[PBE+D3(BJ)] WZrS4 in P-6m2, +3% biaxial strain parallel to (0001): lattice constant a = 3.434 Å, lattice constant c = 11.95 Å, density = 5.488 g/cm³, mean distance to the nearest neighbour = 2.512 Å, shortest distance from Zr to its first shell of neighbours = 2.548 Å, longest distance from Zr to its first shell of neighbours = 2.548 Å
[DFT (PBE)] Hf3Zr2TiN6 in Cm, -1% [100] uniaxial strain: lattice constant a = 13.82 Å, lattice constant b = 3.197 Å, lattice constant c = 6.389 Å, density = 10.25 g/cm³, mean distance to the nearest neighbour = 2.214 Å, shortest distance from Ti to its first shell of neighbours = 2.199 Å
[DFT (PBE)] AuGaTe2 in R-3m, pressure: 2 GPa: lattice constant a = 4.109 Å, lattice constant c = 19.82 Å, density = 8.952 g/cm³, mean distance to the nearest neighbour = 2.887 Å, shortest distance from Au to its first shell of neighbours = 2.886 Å, longest distance from Au to its first shell of neighbours = 2.887 Å
[DFT (PBEsol)] HfZrN2 in R3m: lattice constant a = 3.459 Å, lattice constant c = 16.97 Å, density = 8.434 g/cm³, mean distance to the nearest neighbour = 2.102 Å
[DFT (PBEsol)] RhPtO4 in Cmmm, +1.5% [010] uniaxial strain: lattice constant a = 6.338 Å, lattice constant b = 6.472 Å, lattice constant c = 3.113 Å, density = 9.416 g/cm³, mean distance to the nearest neighbour = 1.969 Å, shortest distance from Rh to its first shell of neighbours = 1.970 Å
[DFT (PBEsol)] In3Ga2AlAs6 in P-4m2: lattice constant a = 4.153 Å, lattice constant c = 17.65 Å, density = 5.238 g/cm³, mean distance to the nearest neighbour = 2.512 Å, shortest distance from As to its first shell of neighbours = 2.476 Å, longest distance from As to its first shell of neighbours = 2.617 Å
[DFT (r2SCAN)] TiMo3N4 in P2/m, -2.4% biaxial strain parallel to (100): lattice constant a = 5.029 Å, lattice constant b = 2.790 Å, lattice constant c = 5.487 Å, density = 8.449 g/cm³, mean distance to the nearest neighbour = 2.125 Å, shortest distance from N to its first shell of neighbours = 2.105 Å
[DFT (PBEsol)] Sr3Ru2O5Br2 in I4/mmm, -3% biaxial strain parallel to (001): lattice constant a = 3.844 Å, lattice constant c = 27.48 Å, density = 5.765 g/cm³, mean distance to the nearest neighbour = 2.313 Å, shortest distance from Sr to its first shell of neighbours = 2.563 Å, longest distance from Sr to its first shell of neighbours = 2.965 Å
[DFT (PBEsol)] Li2Sn2O5 in Ccc2: lattice constant a = 6.247 Å, lattice constant b = 16.63 Å, lattice constant c = 5.233 Å, density = 4.048 g/cm³, mean distance to the nearest neighbour = 1.936 Å, shortest distance from Sn to its first shell of neighbours = 1.910 Å
[DFT (PBE)] Ni2Cu5 in C2/m, -1% biaxial strain in the (001) plane: lattice constant a = 7.928 Å, lattice constant b = 3.573 Å, lattice constant c = 5.771 Å, density = 8.941 g/cm³, mean distance to the nearest neighbour = 2.513 Å, shortest distance from Ni to its first shell of neighbours = 2.511 Å
[DFT (r2SCAN)] WTiCSi in R3m: lattice constant a = 3.074 Å, lattice constant c = 19.16 Å, density = 8.634 g/cm³, mean distance to the nearest neighbour = 2.244 Å
[DFT (PBEsol)] NiAs-type SnCu in P63/mmc, -3% uniaxial strain along [0001]: lattice constant a = 4.156 Å, lattice constant c = 4.823 Å, density = 8.391 g/cm³, mean distance to the nearest neighbour = 2.548 Å, shortest distance from Sn to its first shell of neighbours = 2.685 Å, longest distance from Sn to its first shell of neighbours = 2.685 Å; vs measured: unstrained SnCu (NiAs type, P63/mmc): a = 4.198, c = 5.096 Å
[DFT (PBEsol)] CoNi4Si10 in Immm, +1.2% biaxial strain in the (001) plane: lattice constant a = 3.845 Å, lattice constant b = 5.404 Å, lattice constant c = 18.82 Å, density = 4.879 g/cm³, mean distance to the nearest neighbour = 2.313 Å, shortest distance from Si to its first shell of neighbours = 2.297 Å
[DFT (PBE)] Heusler MnNi2Ge, pressure: 7.5 GPa: lattice constant a = 5.726 Å, density = 8.667 g/cm³, mean distance to the nearest neighbour = 2.479 Å, shortest distance from Ge to its first shell of neighbours = 2.479 Å, longest distance from Ge to its first shell of neighbours = 2.479 Å, change in volume = -4.142 %; vs measured: MnNi2Ge (L2_1 Heusler, cubic, Fm-3m) at ambient pressure: a = 5.822 Å (300 K, x-ray diffraction)
[DFT (PBEsol)] NaInI2O6 in Pc: lattice constant a = 5.954 Å, lattice constant b = 11.26 Å, lattice constant c = 8.745 Å, density = 3.769 g/cm³, mean distance to the nearest neighbour = 1.922 Å, β of the conventional cell = 132.9 °
[DFT (PBEsol)] HfTiO4 in P2/c: lattice constant a = 5.459 Å, lattice constant b = 5.469 Å, lattice constant c = 5.728 Å, density = 6.398 g/cm³, mean distance to the nearest neighbour = 1.945 Å, β of the conventional cell = 118.2 °; vs measured: HfTiO4 (Pbcn): density 7.21 g/cm³
[DFT (PBE)] InGa2AlSb4 in R3m: lattice constant a = 4.475 Å, lattice constant c = 43.83 Å, density = 5.034 g/cm³, mean distance to the nearest neighbour = 2.713 Å, shortest distance from Al to its first shell of neighbours = 2.702 Å, longest distance from Al to its first shell of neighbours = 2.723 Å
[PBE+U] Cs2Rb6VO6 in P6_3cm: lattice constant a = 7.296 Å, lattice constant c = 19.80 Å
[DFT (PBE)] TaNbCo6 in P4/mmm: lattice constant a = 3.631 Å, lattice constant c = 7.262 Å, density = 10.88 g/cm³, mean distance to the nearest neighbour = 2.567 Å
[DFT (PBEsol)] TaNb7N8 in Fmm2, -2% [001] uniaxial strain: lattice constant a = 5.906 Å, lattice constant b = 11.46 Å, lattice constant c = 9.956 Å, density = 9.299 g/cm³, mean distance to the nearest neighbour = 2.197 Å, shortest distance from Nb to its first shell of neighbours = 2.194 Å
[DFT (LDA)] Y2CdSe4 in Fd-3m, pressure: 2 GPa: lattice constant a = 11.37 Å, density = 5.481 g/cm³, mean distance to the nearest neighbour = 2.630 Å, shortest distance from Y to its first shell of neighbours = 2.781 Å, longest distance from Y to its first shell of neighbours = 2.781 Å, change in volume = -2.872 %; vs measured: Y2CdSe4 (spinel, Fd-3m) at ambient pressure: a = 11.65 Å
[DFT (PBEsol)] Ta2NbW2C5 in R-3m, pressure: 10 GPa: lattice constant a = 3.084 Å, lattice constant c = 37.83 Å, density = 14.11 g/cm³, mean distance to the nearest neighbour = 2.170 Å, shortest distance from Nb to its first shell of neighbours = 2.206 Å, longest distance from Nb to its first shell of neighbours = 2.206 Å
[DFT (PBE)] SiGe in P3m1, pressure: 3 GPa: lattice constant a = 3.913 Å, lattice constant c = 12.84 Å, density = 3.929 g/cm³, mean distance to the nearest neighbour = 2.380 Å, shortest distance from Ge to its first shell of neighbours = 2.397 Å, longest distance from Ge to its first shell of neighbours = 2.468 Å
[DFT (PBEsol)] CoNiAl2 in Cmmm, +1% biaxial strain parallel to (001): lattice constant a = 5.759 Å, lattice constant b = 11.59 Å, lattice constant c = 2.783 Å, density = 6.135 g/cm³, mean distance to the nearest neighbour = 2.465 Å, shortest distance from Al to its first shell of neighbours = 2.459 Å
[DFT (PBE)] ZnAl2P2I2 in C2, +2% biaxial strain parallel to (001): lattice constant a = 8.182 Å, lattice constant b = 11.83 Å, lattice constant c = 5.800 Å, density = 3.530 g/cm³, mean distance to the nearest neighbour = 2.447 Å, shortest distance from P to its first shell of neighbours = 2.314 Å
[DFT (PBEsol)] PbTi2SnO6 in P4/mmm: lattice constant a = 5.525 Å, lattice constant c = 3.907 Å, density = 7.207 g/cm³, mean distance to the nearest neighbour = 2.115 Å
[r²SCAN+rVV10] NiPSe3 in R3, +1.5% biaxial strain parallel to (0001): lattice constant a = 6.232 Å, lattice constant c = 19.50 Å, density = 4.960 g/cm³, mean distance to the nearest neighbour = 2.280 Å, shortest distance from Ni to its first shell of neighbours = 2.574 Å, longest distance from Ni to its first shell of neighbours = 2.575 Å
[DFT (PBEsol)] Li3SbO4 in Pmn2_1, pressure: 3 GPa: lattice constant a = 6.391 Å, lattice constant b = 5.509 Å, lattice constant c = 4.964 Å, density = 3.926 g/cm³, mean distance to the nearest neighbour = 1.903 Å, mean distance from the Sb site to its 4 nearest neighbours = 1.895 Å
[PBE+D3(BJ)] Nb2W2S7Se in Pm, -2.4% uniaxial strain along [100]: lattice constant a = 5.491 Å, lattice constant b = 3.259 Å, lattice constant c = 12.08 Å, density = 6.583 g/cm³, mean distance to the nearest neighbour = 2.423 Å, shortest distance from Se to its first shell of neighbours = 2.528 Å
[PBE+U] Eu2Hg6Al3 in R-3c: lattice constant a = 9.000 Å, lattice constant c = 22.64 Å
[DFT (PBE)] YSc2N3 in Immm, pressure: 6 GPa: lattice constant a = 3.250 Å, lattice constant b = 4.627 Å, lattice constant c = 9.773 Å, density = 4.991 g/cm³, mean distance to the nearest neighbour = 2.257 Å, shortest distance from Y to its first shell of neighbours = 2.313 Å
[DFT (PBE)] HfSnO4 in R-3m: lattice constant a = 3.553 Å, lattice constant c = 18.34 Å, density = 8.974 g/cm³, mean distance to the nearest neighbour = 2.193 Å